HfNb₂Cu intermetallic (space group P4/mmm), at the lattice parameters of HfZr₂Cu; WC; density of states within about 0.2 eV of the Fermi level 1.150 states/eV per atom; mean Fermi velocity 2.944 10⁵ m/s
YZr4TiGe4 (space group P4/m); PBEsol; formation energy -0.81 eV/atom
3R-tantalum disulphide, ε_biax = +1% in the (0001) plane; r2SCAN+rVV10; density of states within about 0.2 eV of the Fermi level 0.770 states/eV per atom; mean Fermi velocity 2.610 10⁵ m/s
L12 Fe₃Ge, ε_biax = +2% in the (001) plane; LDA; density of states within about 0.2 eV of the Fermi level 0.945 states/eV per atom; mean Fermi velocity 2.096 10⁵ m/s; spin polarisation near the Fermi level -66.92 %; largest spin moment on one atom 2.247 μB [measured: unstrained Fe3Ge (Pm-3m): ordered moment 2.2 μB (for Fe, by magnetisation measurements)]
AuCuBrI (space group P3m1); r2SCAN; density 6.916 g/cm³; mean distance to the nearest neighbour 2.506 Å; lattice constant a 4.209 Å; lattice constant c 7.315 Å; mean distance from the Au site to its 4 nearest neighbours 2.749 Å
rock salt rubidium fluoride, uniaxial strain ε = -1% along [110]; GW (G₀W₀@PBEsol); calculated smallest direct gap 9.193 eV [measured: unstrained RbF (Fm-3m): band gap 10.0 eV (approximate value)]
Hf₂GeSiO₈ (space group I4̄); r2SCAN; electron effective mass 1.40 m_e
nitronium nitrate (N2O5) (space group P63/mmc), at 1 GPa; HSE06+D3; lattice constant a 5.403 Å; lattice constant c 6.360 Å; density 2.231 g/cm³; mean distance to the nearest neighbour 1.195 Å; shortest distance from N to its first shell of neighbours 1.122 Å; longest distance from N to its first shell of neighbours 1.249 Å [measured: N2O5 (P63/mmc) at ambient pressure: a = 5.45, c = 6.66 Å (293 K); N2O5 (solid, P63/mmc) at ambient pressure: density 2000 kg/m³, or 2 g/cm³ (298 K)]
FeN₃O₃Br (space group P6₃mc), external pressure of 1 GPa; DD-r2SCANH; calculated band gap 3.81 eV
calcium aluminum zirconium oxide CaAl₂ZrO₆ (space group R32); PBEsol; lowest optical phonon at the zone centre (negative if imaginary) -197.0 cm⁻¹
CaCu₂Ga intermetallic (space group R3̄m); HSE06; elastic Debye temperature 307.0 K
Zn₂HgS₂Te (space group I4̄m2), external pressure of 3 GPa; AM05; hole mass (harmonic mean over directions) 0.188 m_e
strontium cadmium fluoride SrCd₂F₆ (space group C2/m); r2SCAN; volume 17.3 Å³/atom
hafnium zirconium nitride Hf₂Zr₃N₄ (space group P3̄m1), ε_biax = +3% in the (0001) plane; r2SCAN-L; volume 13.7 Å³/atom
Ni5Cu2 (space group Immm); PBEsol; volume 10.6 Å³/atom
MnSe (space group Cmcm), on the lattice of TiSe; PBEsol; magnetic moment 1.83 μB/atom
LiVPtHg intermetallic (space group F4̄3m); r2SCAN; volume 15.1 Å³/atom
Pt₃RhCo₆ intermetallic (space group P3m1); PBEsol; calculated band gap 0.00 eV
C11b Cr₂Al, uniaxial strain ε = +1.5% along [001]; LDA; density of states within about 0.2 eV of the Fermi level 0.838 states/eV per atom; mean Fermi velocity 2.826 10⁵ m/s; energy relative to the unstrained cell 2.068 meV/atom; uniaxial stress, positive in tension 3.685 GPa
WTa₂S₄Se₂ (space group P3m1); MACE-MPA-0 (machine-learned potential) (remark: doubtful: it includes the strain energy of another functional's geometry); formation energy -0.88 eV/atom
ε-FeSi-type nickel monosilicide, strained +4.5% in shear between [001] and [110]; LDA; density of states within about 0.2 eV of the Fermi level 0.340 states/eV per atom
Fe₄PtPdNi₂ intermetallic (space group Cmmm), external pressure of 2.5 GPa; HSE03; density of states within about 0.2 eV of the Fermi level 0.463 states/eV per atom; spin polarisation near the Fermi level -57.37 %; largest spin moment on one atom 3.291 μB
Hf₂Ir₃Ni₃ intermetallic (space group Pmmm); r2SCAN; lattice constant a 3.853 Å; lattice constant b 3.869 Å; lattice constant c 7.561 Å; density 16.35 g/cm³; mean distance to the nearest neighbour 2.690 Å; shortest distance from Ir to its first shell of neighbours 2.683 Å
C2H6N10O2 (space group P-1), +2% biaxial strain in the (001) plane, other dimensions held; optB86b-vdW (remark: doubtful); hole mass (harmonic mean over directions) 5.021 m_e